Calculated properties

| formula | symmetry | case | theory | remark | result | experimental value |
|---|---|---|---|---|---|---|
| SbSI | Pnma | -1% equibiaxial strain in (001) | MACE-MPA-0+D3(BJ) (machine-learned potential) | - | strain-induced change in total energy 0.813 meV atom⁻¹; average of the two in-plane principal stresses (tension taken as positive) -0.441 GPa | - |
| SnSi2Ge3 | Imm2 | -3% uniaxial strain along [010] | GFN1-xTB (tight binding) | - | lowest optical phonon frequency at Γ (imaginary shown as negative) 48.85 1/cm | - |
| Li₂TaNbO₆ | C2 | +0.75% equibiaxial strain in (001) | SevenNet-0 (machine-learned potential) | - | average volume per atom 12.7 Å³ per atom | - |
| KNbS₃ | R3m | - | HSE06@PBE | - | computed bandgap 1.39 eV | - |
| KLiTe | P4/nmm | +3% biaxial strain in the (001) plane | GGA-PBEsol | - | me* 0.24 mₑ | - |
| perovskite NaZnF₃ | - | - | r²SCAN | - | a-axis lattice constant 5.593 Å; lattice parameter b 7.706 Å; lattice parameter c 5.355 Å; volumetric mass density 4.183 g/cm³; mean NN distance 2.074 Å; minimum first-shell coordination distance d_min of Na 2.256 Å | a = 5.579, b = 7.765, c = 5.409 Å (293 K, diffraction, on the paper's own axes) |
| In₃GaSe₄ | P3m1 | +1% biaxial strain in (11-20), no Poisson relaxation | PBE+D3(BJ) | - | mean NN distance 2.622 Å; minimum first-shell coordination distance d_min of Se 2.544 Å; maximum distance from Se to its first-shell neighbors 2.654 Å | - |
| V₂O₅ | - | two-dimensional crystal, +2.4% uniaxial strain along the shortest lattice vector | GGA-PBE | - | a-axis lattice constant 3.672 Å; lattice parameter b 11.09 Å; mean NN distance 1.707 Å; z_max − z_min of the atomic positions 4.509 Å; minimum first-shell coordination distance d_min of O 1.578 Å; maximum distance from O to its first-shell neighbors 1.986 Å | - |
| HgZnS2 | Cm | +0.8% biaxial strain in the (001) plane | PET-MAD-S 1.6+D3(BJ) (machine-learned potential) | - | strain-induced change in total energy 0.663 meV atom⁻¹; average of the two in-plane principal stresses (tension taken as positive) 0.599 GPa | - |
| hcp Ag | P6₃/mmc | +2.4% equibiaxial strain in (10-10) | r²SCAN | - | lowest optical phonon frequency at Γ (imaginary shown as negative) 56.55 1/cm | - |
| In4AlGaAs4Sb2 | P3m1 | -1.6% uniaxial strain along [1-100] | GGA-PBEsol | - | average strain perpendicular to the loading direction 0.473 % | - |
| Li₅InN₂Te | P4/mmm | - | LDA | - | incompressibility 51 GPa | - |
| WTiS₃Se | P3m1 | 3 GPa | LDA | - | electronic DOS in a window of about ±0.2 eV centered on the Fermi energy 0.290 states/eV per atom | - |
| K₆MnTe₄ | P6₃mc | ferromagnetic (0001) planes stacked antiferromagnetically | HSEsol | - | computed direct gap Eg,dir 2.511 eV; maximum site-projected spin moment 4.429 μ_B | - |
| antifluorite Mg₂Sn | Fm-3m | - | vdW-DF2 | - | lowest optical phonon frequency at Γ (imaginary shown as negative) 155.4 1/cm | - |
| Cd₄Hg₂SeSTe₄ | C2 | - | PET-OMat-S (machine-learned potential) | - | formation energy from the elements -0.37 eV per atom | - |
| WSiC₂ | P6₃mc | - | GGA-PBE | - | electronic DOS in a window of about ±0.2 eV centered on the Fermi energy 0.362 states/eV per atom; modulus of rigidity (Hill average) 115.0 GPa; VRH-averaged elastic modulus E 294.4 GPa; single-crystal elastic constant C11 400.0 GPa; single-crystal elastic constant C12 141.9 GPa; single-crystal elastic constant C13 114.9 GPa | - |
| Al₂Cu | I4/mmm | 6 GPa | EAM (force field) | without LO-TO splitting | maximum zone-center phonon frequency (no LO-TO splitting) 338 1/cm | - |
| InGa₅N₆ | Cm | - | revPBE | doubtful: it includes the strain energy of another functional's geometry | formation energy from the elements -0.20 eV per atom | - |
| CoPd₂Ni | P3m1 | - | PET-OMat-S (machine-learned potential) | without LO-TO splitting | maximum zone-center phonon frequency (no LO-TO splitting) 281 1/cm | - |
| CoAuSn₈ | C222 | under uniaxial strain of -2% in the [100] direction | GGA-PBEsol | - | average volume per atom 23.0 Å³ per atom | - |
| Sc₃AlN₄ | P4/mmm | under uniaxial strain of +1.2% in the [110] direction | HSEsol | - | computed direct gap Eg,dir 1.017 eV | - |
| 2H-WSSe | - | - | HSE06@PBE | - | computed bandgap 1.22 eV | WSSe (P3m1): optical gap 1.84 eV (film, 1 layer, photoluminescence band centre) |
| Nd₂O₂Te | P-3m1 | - | MACE-MPA-0 (machine-learned potential) | - | modulus of rigidity (Hill average) 42.20 GPa; VRH-averaged elastic modulus E 107.2 GPa; single-crystal elastic constant C11 126.1 GPa; single-crystal elastic constant C12 52.90 GPa; single-crystal elastic constant C13 50.70 GPa; single-crystal elastic constant C33 141.9 GPa | - |